First-principles data

r2SCAN+rVV10 run on Al(OH)3 (space group Cm) finished: ΔE_f = -1.91 eV/atom; vs lab value: Al(OH)3 (phase not stated): formation enthalpy -304.9 kcal/mol, or -1.889 eV/atom (291 K, precipitated)
r2SCAN+rVV10 run on UOS (space group P4/nmm) finished: V/N = 16.5 Å³/atom; vs lab value: volume 16.48 Å³/atom (diffraction)
r2SCAN meta-GGA run on Th3CoNi2Al3 (space group P-62m) finished: ρ_calc = 9.17 g cm⁻³, energy relative to competing phases = 6 meV/atom, cohesive energy = 5.27 eV/atom, DOS at E_F = 0.74 per eV per atom
r2SCAN+rVV10 run on Rb2GeTeO6 (space group P-31c) finished: net magnetization = 0.00 Bohr magnetons per atom
DFT (PBE) run on Y2NiMnO6 (space group P21/c) finished: largest site-resolved magnetic moment = 2.39 μ_B, J_s = 0.00 T, ferromagnetic stabilization energy relative to the lowest competing magnetic order = -15 meV per magnetic atom; vs lab value: ordered moment 3.12 μB (for Mn, 10 K, neutron powder diffraction), saturation moment per atom 0.497 μB (polycrystal, 5 K, magnetization up to 5 T)
r2SCAN meta-GGA run on Ba2ZnF6 (space group Cmce) finished: ΔE_f = -3.67 eV/atom
r2SCAN meta-GGA run on BaAl2Te4 (space group P4/nbm) finished: ΔE_f = -1.08 eV/atom
r2SCAN+rVV10 run on NaOH (space group Pbcm) finished: ΔE_f = -1.47 eV/atom; vs lab value: NaOH (Cmcm): formation enthalpy -425.61 kJ/mol (298.15 K)
r2SCAN meta-GGA run on AgV2S4 (space group C2/m) (remark: the magnetic order is undecided) finished: largest site-resolved magnetic moment = 1.42 μ_B, J_s = 0.27 T, Fermi-level spin polarization magnitude = 100 %, ferromagnetic stabilization energy relative to the lowest competing magnetic order = 2 meV per magnetic atom
r2SCAN+rVV10 run on NpHfC2 (space group Fm-3m) finished: net magnetization = 0.54 Bohr magnetons per atom
r2SCAN meta-GGA run on Fe2Ir (space group P4/nmm) finished: largest site-resolved magnetic moment = 3.25 μ_B, J_s = 2.08 T, Fermi-level spin polarization magnitude = 25 %, ferromagnetic stabilization energy relative to the lowest competing magnetic order = 35 meV per magnetic atom
an optimally tuned hybrid (PBE-based) run on Ag2GaBS4 (space group I-4) finished: tuned percentage of short-range HF exchange = 27.4 %, ⟨r²⟩ − ⟨r⟩² of the Wannier function used for tuning = 2.07 Å²